Simulation summary

Within DFT-r2SCAN, the (110) surface of LaMn2Ni3 in Cmmm (remark: on the LaMn side of (110), next to La, Mn and Ni) is found to have an E_a(N2* dissociation, r2SCAN) of 1.28 eV, a transition-state energy E_TS for dissociative adsorption of N2 (r²SCAN) of -0.52 eV and a r2SCAN final-state (FS) energy of N2 split into neighbouring adsorbates of -3.29 eV.

BiInTeO6 in P-31c, trigonal was studied in DFT-r2SCAN, where its ρ equals 7.32 g/cc, its formation energy with respect to competing phases equals 22 meV atom⁻¹ and its crystal binding energy relative to isolated atoms equals 4.07 eV per atom.

Sc5SeS4 in R-3m, rhombohedral was studied in r2SCAN+rVV10, where its formation energy per atom equals -2.1 eV per atom.

Within DFT-r2SCAN, NaCaPd6 in P6_3/mmc, hexagonal is found to have a ρ of 8.82 g/cc, a crystal binding energy relative to isolated atoms of 3.71 eV per atom and a density of states at the Fermi energy of 0.951 per eV per atom.

Within DFT-r2SCAN, BaSrZrTiN4 in P4mm, tetragonal is found to have a formation energy per atom of -1.5 eV per atom.

Within DFT-r2SCAN, h-BN-type ZnO in P6_3/mmc, hexagonal is found to have a ρ of 5.95 g/cc, a formation energy with respect to competing phases of 59 meV atom⁻¹ and a crystal binding energy relative to isolated atoms of 3.71 eV per atom. In the lab, ZnO (P63mc) shows a density of 5.61 g/cm³ (bulk) and a cohesive energy of 728.18 kJ/mol, or 3.7735 eV per atom (standard enthalpy of atomisation at 298 K).

The (100) surface of LaNb3O9 in Pmma was studied in DFT-PBEsol, where its ionization energy equals 7.2 eV.

RhPt3P8 in R-3 was studied in DFT-r2SCAN, where its ρ equals 8.33 g/cc, its crystal binding energy relative to isolated atoms equals 4.87 eV per atom and its density of states at the Fermi energy equals 0.378 per eV per atom.

The (102) surface of Rh2InGa in P4/mmm was studied in DFT-r2SCAN, where its r2SCAN E_ads(H2, molecular) equals -0.55 eV.

A (011) slab of TlBa2InO5 in Ima2, orthorhombic was studied in DFT-r2SCAN, where its specific surface energy equals 0.9 J/m2.

Fe2Ni13Te in P4/mmm was studied in DFT-r2SCAN, where its average volume per atom equals 11 A^3/atom.

InGaI3 in R-3, rhombohedral was studied in r2SCAN+rVV10, where its net spin moment equals 0.0 μ_B/atom.

Within DFT-r2SCAN, UB6O12 in R-3, rhombohedral is found to have a ρ of 3.02 g/cc and a crystal binding energy relative to isolated atoms of 6.66 eV per atom.

Within DFT-r2SCAN, Mn2Co5Ir13 in R3m, rhombohedral is found to have a highest magnetic moment on any atom of 3.43 μB, a saturation magnetic polarisation J_s of 0.03 T, a magnitude of the spin polarisation of the Fermi-level density of states of 10 % and an energetic preference for ferromagnetism over the lowest-lying alternative ordering of -43 meV per magnetic atom.

Within r2SCAN+D4, rhombohedral GeSe in R3m, rhombohedral is found to have a calculated smallest direct gap of 0.59 eV. When GeSe (Pnma) is measured, the smallest direct gap is 1.15 eV (single crystal, room-temperature absorption).

CaCu2O4 in Ibam, orthorhombic was studied in DFT-r2SCAN, where its mean specific surface energy of the Wulff polyhedron equals 0.56 J/m2, its Wulff area fraction of the main facet family equals 66 %, its flatness of the equilibrium crystal shape equals 1.82, its elongation of the crystal's equilibrium form equals 1.09, its Wulff crystal sphericity equals 0.80 and its formation energy of a 5 nm nanoparticle equals -1.371 eV per atom.